Computed values

r2SCAN predicts that ScRh₃ (P6₃/mmc) has a theoretical bandgap of 0.00 eV. HSEsol gives WPt (P4/nmm) a theoretical bandgap of 0.00 eV. HSE06 gives 2H-ScCuO₂ (-3% uniaxial strain along [1-100]) a theoretical bandgap of 3.56 eV. As measured, unstrained ScCuO2 (phase not stated) has an optical gap of 3.3 eV. r2SCAN+rVV10 predicts that AuCoSe₂ (P6₃/mmc) has a theoretical bandgap of 0.00 eV. HSE06 predicts that KPt₂As₂ (I4/mmm) (on the lattice of KCo2As2) has a theoretical bandgap of 0.00 eV. r2SCAN+D3(BJ) predicts that Ga₃P₂As (P3m1) (+3% biaxial strain in the (0001) plane, other dimensions held) has a theoretical bandgap of 1.23 eV. PBEsol predicts that BaCaPdO₄ (P2/m) has a theoretical bandgap of 0.57 eV. HSE06 gives Li₂Tl₂SSe₃ (C2) a theoretical bandgap of 1.73 eV. PBEsol+SOC predicts that CoPd₃ (P4/mmm) (-2% biaxial strain in the (001) plane) has a theoretical bandgap of 0.00 eV. r2SCAN+rVV10 gives MnNi2Ga (P4/mmm) (on the lattice of MnIr2Ga) a theoretical bandgap of 0.00 eV. When unstrained MnNi2Ga (phase not stated) is measured, the band gap is 0 eV (metallic, no gap). MN12-SX predicts that InAlO₃ (R3m) has a theoretical bandgap of 3.41 eV. HSE06 gives In₂Ga₃PAs₄ (R3m) a theoretical bandgap of 0.77 eV. HSE06 gives SrMgAgZn (R3m) a theoretical bandgap of 0.00 eV. LDA gives cubic perovskite CsMgCl₃ (Pm3̄m) a theoretical bandgap of 4.20 eV. Experimentally, CsMgCl3 (P63/mmc) has a band gap of 8.5 eV. r2SCAN+D3(BJ) predicts that I₄BrF₃ (Imm2) has a theoretical bandgap of 0.98 eV. PBEsol gives LaPdAl (P-6m2) (on the lattice of LaPdGa) a theoretical bandgap of 0.00 eV. r2SCAN gives NaSr2AcTe2Se2 (P2/m) (+1% uniaxial strain along [010]) a theoretical bandgap of 1.74 eV. HSE06 gives NbPd₂ (Cmcm) (on the lattice of NbNi2) a theoretical bandgap of 0.00 eV. HSE06 predicts that SnGeO₄ (Pmmm) (+4.5% uniaxial strain along [100]) has a theoretical bandgap of 2.44 eV. r2SCAN gives In2Ga2AlP5 (R3m) a theoretical bandgap of 1.31 eV. HSE06 predicts that WS₃ (Im3̄) has a theoretical bandgap of 0.00 eV. HSE06 predicts that GaAlSb₂ (R3m) (at 1 GPa) has a theoretical bandgap of 1.06 eV. r2SCAN gives RaPbSe₂ (R3̄m) a theoretical bandgap of 1.82 eV. HSE06 gives Nb₂TaV₃ (R3̄m) a theoretical bandgap of 0.00 eV. GW (G0W0@r2SCAN) predicts that Mg₂TeSe (P4/mmm) has a theoretical bandgap of 1.92 eV. HISS+SOC predicts that W₄S₅Se₃ (P3m1) (at 1.5 GPa) has a theoretical bandgap of 0.77 eV. r2SCAN+rVV10 predicts that Mn₆SSe₂Te₃ (Pm) (on the lattice of Mg6SSe2Te3) has a theoretical bandgap of 0.60 eV. MS0 gives MgSe₂ (C2/m) a theoretical bandgap of 0.56 eV. DD-r2SCANH gives Rb3AuI2 (I4/mmm) a theoretical bandgap of 4.85 eV. HSE06 predicts that Sr₄Mn₄SnGe₃ (I4mm) (remark: not the ground state) has a theoretical bandgap of 0.00 eV. HSE06 predicts that KNaLiAsS₄ (I4̄) has a theoretical bandgap of 3.28 eV. HSE06 gives Nb3Si5As (C2) (on the lattice of Nb3Ge5As) a theoretical bandgap of 0.00 eV.